DFT results

Sc2Ni2SnTe in R3m by PBE (remark: doubtful: the gap is so narrow that the bands may be inverted) -> orientationally averaged effective hole mass (harmonic average) 0.423 m_e
Pb2TiSnO6 in Pmm2, +2% biaxial strain in the (100) plane by PBEsol -> longest Ti–neighbour distance in the first coordination sphere 2.005 Å, lattice strain Δd/d_0 of the (100) planes -1.419 %
CoPt3Ge4 in Pm, +1.6% biaxial strain in the (010) plane by MACE-MPA-0 (machine-learned potential) -> average volume per atom 16.1 Å³/atom
CaZrPd4Bi2 in R-3m, +1.5% biaxial strain in the (0001) plane by PET-MAD-S 1.6 (machine-learned potential) -> average volume per atom 20.9 Å³/atom
SiC (silicon carbide) in P3m1 by GFN1-xTB (tight binding) (remark: doubtful: it relaxed to a cell whose proportions differ from the given one's by over 8%) -> average volume per atom 11.8 Å³/atom; vs observed: SiC (R3m): volume = 10.35 Å³/atom (diffraction)
ordered Sn0.5Si1.5Ge3Pb in P31m, -2.4% biaxial strain in the (0001) plane by PBEsol -> min. optical phonon freq. at Γ (imag. as negative) 33.87 1/cm
ThGa2 in P6/mmm, -1.5% biaxial strain in the (0001) plane by LDA -> mean density of states in a window of roughly ±0.2 eV centred on E_F 0.247 states/eV per atom, mean magnitude of the group velocity on the Fermi surface 5.065 10⁵ m/s, E_strain 6.043 meV atom⁻¹, average in-plane normal stress (+ tensile, − compressive) -3.117 GPa
HfWCoSi2 in I-4m2, +1.5% biaxial strain in the (001) plane by PET-OMat-S (machine-learned potential) -> average volume per atom 15.3 Å³/atom